HSE06 hybrid DFT predicts that BaTiP2 (space group R-3m) has a C33 of 157.7 GPa, a C44 of 60.21 GPa, a Poisson's ratio ν_H in the Hill approximation of 0.262, an aggregate compressional wave velocity V_P of 5.402 km/s, a transverse elastic wave velocity in the polycrystal of 3.067 km/s and a Debye temperature Θ_D from the average sound velocity of 359.7 K. DFT (PBEsol) gives ZrHgSe2 (space group R-3m) a G_Hill of 16.19 GPa, a polycrystalline Young's modulus (Hill) of 39.49 GPa, a C11 of 81.79 GPa, a C12 of 16.51 GPa, a C13 of 6.18 GPa and a C33 of 25.53 GPa. AFQMC gives chalcopyrite N2SiZn a cohesive energy E_c of 4.927 eV/atom. SCAN gives Ga2In2AlN5 (space group R-3m) (on the lattice of Sc2In2AlN5) a calculated min. direct gap of 1.234 eV. DD-RSH-CAM gives ilmenite-type LiNbO3 (space group R-3) a calculated energy gap of 6.91 eV. When LiNbO3 (R3c) is measured, the optical gap is 3.95 eV (taking the gap as indirect, at an unstated temperature, by optical absorption, on a near-stoichiometric single crystal). MS-PBEl gives IrPtAg2Cu6 (space group Pm) an atomic volume of 13.3 Å3/atom. SCAN gives ZnSiAs2 (space group R3m) a D(E) averaged from about 0.2 eV below to about 0.2 eV above E_F of 0.110 states/eV per atom. DFT (PBEsol) predicts that Al3InS6 (space group Cm) (+1% biaxial strain in the (001) plane) (remark: without LO-TO splitting) has a highest-frequency Γ mode without LO–TO splitting of 509 cm⁻¹. bond-order (force field) gives rhombohedral ordered CdSe0.5Te0.5 (space group R3m) (-1% uniaxial strain along [0001]) an atomic volume of 30.5 Å3/atom. r2SCAN+SOC gives A15 GeNb3 (-1.5% uniaxial strain along [110]) (remark: doubtful) a strain energy per atom of -0.322 meV per atom. HSE06 hybrid DFT gives orthorhombic strontium cadmium phosphide (Sr2CdP2) (space group Cmc21) a formation enthalpy of -1.02 eV/atom. PET-OMAD-S (machine-learned potential) predicts that tetragonal ordered MgS0.2Te0.8 (space group I-4m2) has a C44 of 16.74 GPa, a Poisson's ratio ν_H in the Hill approximation of 0.354, an aggregate compressional wave velocity V_P of 3.892 km/s, a transverse elastic wave velocity in the polycrystal of 1.850 km/s and a Debye temperature Θ_D from the average sound velocity of 197.7 K. r2SCAN meta-GGA predicts that monoclinic Ge2O7Y2 (space group P21/m) has a formation enthalpy of -2.82 eV/atom. rev-vdW-DF2 gives monoclinic HfS2Se2Zr (space group Cm) (+2% uniaxial strain along [010]) a strain energy per atom of 3.275 meV per atom and a tension-positive uniaxial stress of 2.259 GPa. DFT (PBEsol) gives tetragonal titanium gallium silicide (Ti4GaSi) (space group I422) a bulk resistivity × MFP, basal plane of 15.73 10⁻¹⁶ Ω m², a ρλ along the c-axis of 8.805 10⁻¹⁶ Ω m², a Poisson's ratio ν_H in the Hill approximation of 0.242, an aggregate compressional wave velocity V_P of 6.965 km/s, a transverse elastic wave velocity in the polycrystal of 4.064 km/s and a Debye temperature Θ_D from the average sound velocity of 537.0 K. PET-OMat-S (machine-learned potential) gives Ta4Nb2Mo (space group Cmmm) an atomic volume of 18.4 Å3/atom. SOGGA11 gives tetragonal AlGeKO4 (space group I-4) an effective mass of electrons of 0.53 m₀. DFT (PBEsol) predicts that rhombohedral As4Ga5In2P3 (space group R3m) has an atomic volume of 23.1 Å3/atom. PBEsol+DMFT gives orthorhombic V-Pd compound VPd3 (space group Fmmm) a calculated energy gap of 0.00 eV. B3PW91 gives K2MgGeTe4 (space group I-42m) (on the lattice of K2MgSnTe4) a calculated min. direct gap of 1.987 eV. MACE-MPA-0 (machine-learned potential) predicts that ScIr2Ga2 (space group I4/mmm) has a formation enthalpy of -0.56 eV/atom. DFT (PBEsol) gives tetragonal beryllium cadmium selenide (BeCdSe2) (space group P-4m2) (on the lattice of BeZnSe2) (remark: without LO-TO splitting) a highest-frequency Γ mode without LO–TO splitting of 535 cm⁻¹. HSE06 hybrid DFT gives tetragonal iron tantalum oxide (FeTaO4) (space group I-4m2) (-3.6% biaxial strain in the (001) plane) a net magnetization of 0.00 μB/atom. r2SCAN meta-GGA predicts that tetragonal BF5Li2 (space group I41/amd) has a formation enthalpy of -3.15 eV/atom. PET-OMat-S (machine-learned potential) predicts that tetragonal ordered Mg0.5Hg0.5Se (space group P4/mmm) has a highest zone-center phonon frequency of the computed cell of 158.7 cm⁻¹ and a mixing energy relative to MgSe and HgSe in the Fm-3m structure of 41.56 meV per atom. optPBE-vdW gives rhombohedral AsScSeTe2 (space group R-3m) an atomic volume of 28.6 Å3/atom. r2SCAN+rVV10 predicts that Re3Se4Te2 (space group P-3m1) has an atomic volume of 22.7 Å3/atom. optB86b-vdW gives orthorhombic lead zinc tin sulfide (Pb2ZnSnS4) (space group Pmm2) a calculated energy gap of 0.00 eV. r2SCAN+D3(BJ) predicts that trigonal hafnium tin sulfide (HfSnS4) (space group P3m1) (+4.5% uniaxial strain along [1-100]) has a calculated min. direct gap of 1.978 eV. HSE06 hybrid DFT gives tetragonal Sc-Rh-Au compound ScRhAu2 (space group P4/mmm) (-3% uniaxial strain along [110]) (remark: doubtful) a strain energy per atom of 8.099 meV per atom. HSE06+D3 gives tetragonal vanadium fluoride (VF5) (space group P4/n) (remark: doubtful: two programs disagree under rVV10) an atomic volume of 14.8 Å3/atom. In experiments on VF5 (Pnma), the volume is 14.16 Å³/atom (diffraction). BLYP gives tetragonal Zr-Au compound ZrAu2 (space group I4/mmm) (on the lattice of NbAu2) a D(E) averaged from about 0.2 eV below to about 0.2 eV above E_F of 0.821 states/eV per atom and a ⟨v_F⟩ of 5.615 10⁵ m/s.